* ScNiGe (scandium nickel germanide) (P6̄2m, hexagonal): HSE06 computed band gap 0.00 eV
* Ta3Au (Cmmm): PET-OMAD-S (machine-learned potential) (remark: without LO-TO splitting) top optical phonon 170 cm-1
* ordered MgSe₀.₇₅Te₀.₂₅ (Cm, monoclinic): PBEsol energy of formation -1.11 eV/atom
* In₂AlGaNSb₃ (Pmm2, orthorhombic): r2SCAN computed band gap 0.00 eV
* AcSBr (P4/nmm, tetragonal), uniaxial strain ε = +2.4% along [001]: PBEsol static permittivity 12.7
* Cu3S2 (R32), on the lattice of Pd3S2: MACE-MPA-0 (machine-learned potential) lowest optical phonon at the zone centre (negative if imaginary) 77.94 cm⁻¹
* In₆P₃AsSb₂ (P3m1, trigonal): PBEsol (remark: without LO-TO splitting) top optical phonon 308 cm-1
* BiO2 (C2/c), -1.6% uniaxial strain along [100]: LDA computed band gap 1.31 eV; vs measured: unstrained BiO2 (monoclinic, C2/c): optical gap 2.0 eV (powder, UV-Vis diffuse reflectance)
* iron palladium (I4₁/amd, tetragonal), ε_biax = +0.5% in the (001) plane: HSE06 net moment 1.84 μB/atom; vs measured: unstrained FePd (alloy, Fm-3m): saturation moment per atom 1.685 μB (magnetic induction)
* Hf2Ru6B (Fm-3m): r2SCAN density 12.64 g/cm³, mean distance to the nearest neighbour 2.254 Å, lattice constant a 8.000 Å, mean distance from the Hf site to its 12 nearest neighbours 2.830 Å
* CaMgAgEu (F-43m): r2SCAN (remark: not the ground state; without LO-TO splitting) top optical phonon 198 cm-1
* molybdenum trioxide (P6₃, hexagonal): r2SCAN+SOC volume 12.2 Å³/atom; vs measured: MoO3 (Pnma): volume 12.68 Å³/atom (diffraction)
* Rb2CaCl2I2 (I4/mmm), at 6 GPa: PBEsol volume 30.0 Å³/atom
* TiF₂Cl₂ (P2/c, monoclinic), at a pressure of 4.5 GPa: optPBE-vdW volume 17.1 Å³/atom
* ScS₂ (scandium sulfide) (C2/m, monoclinic): r2SCAN density 3.069 g/cm³, mean distance to the nearest neighbour 2.396 Å, lattice constant a 8.568 Å, lattice constant b 3.970 Å, lattice constant c 6.971 Å, β of the conventional cell 95.24 °
* SrAuAs (strontium gold arsenide) (P6̄m2, hexagonal): HSE06 energy of formation -1.00 eV/atom
* HfTiZnIn (P4mm), +1.2% biaxial strain in the (001) plane: HSE06 density of states within about 0.2 eV of the Fermi level 0.764 states/eV per atom, mean Fermi velocity 3.023 10⁵ m/s, energy relative to the unstrained cell 1.961 meV/atom, mean in-plane stress, positive in tension 1.201 GPa
* Ta₇Pt intermetallic (I4/mmm, tetragonal), uniaxial strain ε = -0.5% along [100]: LDA (VWN) density of states within about 0.2 eV of the Fermi level 0.699 states/eV per atom
* LaYAgZn intermetallic (F4̄3m, cubic): PET-OMat-S (machine-learned potential) lowest optical phonon at the zone centre (negative if imaginary) 77.00 cm⁻¹
* InHSe (P1̄, triclinic): r2SCAN+D3(BJ)+SOC (remark: doubtful: it includes the strain energy of another functional's geometry) energy of formation -0.43 eV/atom
* ordered CdS₀.₅Te₀.₅ (Pmn2₁, orthorhombic), at a pressure of 1.5 GPa: r2SCAN+D3(BJ)+SOC computed smallest direct gap 0.847 eV
* D022 VNi₃, uniaxial strain ε = +1.6% along [001]: r2SCAN density of states within about 0.2 eV of the Fermi level 0.642 states/eV per atom, mean Fermi velocity 2.889 10⁵ m/s, energy relative to the unstrained cell 1.953 meV/atom, uniaxial stress, positive in tension 3.407 GPa
* NiNb2O6 (C2/m): RS-DDH net moment 0.22 μB/atom
* tin (Pbam, orthorhombic): GFN1-xTB (tight binding) volume 35.8 Å³/atom; vs measured: Sn (I41/amd): volume 27.05 Å³/atom (diffraction)
* Tl₂MgGeS₄ (I4̄2m, tetragonal): LDA mean electron mass 0.32 m_e
* Hf₂GaC (hafnium gallium carbide) (P6₃/mmc, hexagonal): r2SCAN phonon-limited resistivity at 300 K 18.9 μΩ cm
* Ti3MoAl2 (P4/mmm): r2SCAN density 5.056 g/cm³, mean distance to the nearest neighbour 2.737 Å, lattice constant a 3.222 Å, lattice constant c 9.289 Å, mean distance from the Al site to its 14 nearest neighbours 2.960 Å
* HfZrAl4 (F-43m): r2SCAN lattice constant a 7.467 Å, density 6.026 g/cm³, mean distance to the nearest neighbour 2.791 Å
* beta-Y2Si2O7 (C2/m), -2% biaxial strain in the (001) plane: PBEsol volume 12.7 Å³/atom; vs measured: unstrained Y2Si2O7 (C2/m): volume 12.92 Å³/atom (280 K, diffraction)
* ordered HfPtSe₃.₅Te₀.₅ (Pm, monoclinic): LDA (remark: doubtful: it includes the strain energy of another functional's geometry) energy of formation -0.76 eV/atom
* tantalum pentoxide (Pmmn, orthorhombic), uniaxial strain ε = +1% along [001]: PET-MAD-S 1.6 (machine-learned potential) volume 13.9 Å³/atom; vs measured: unstrained Ta2O5 (Pmmm): volume 12.73 Å³/atom (diffraction)
* TaHfSi (tantalum hafnium silicide) (Fmmm, orthorhombic): PBEsol bulk modulus 185 GPa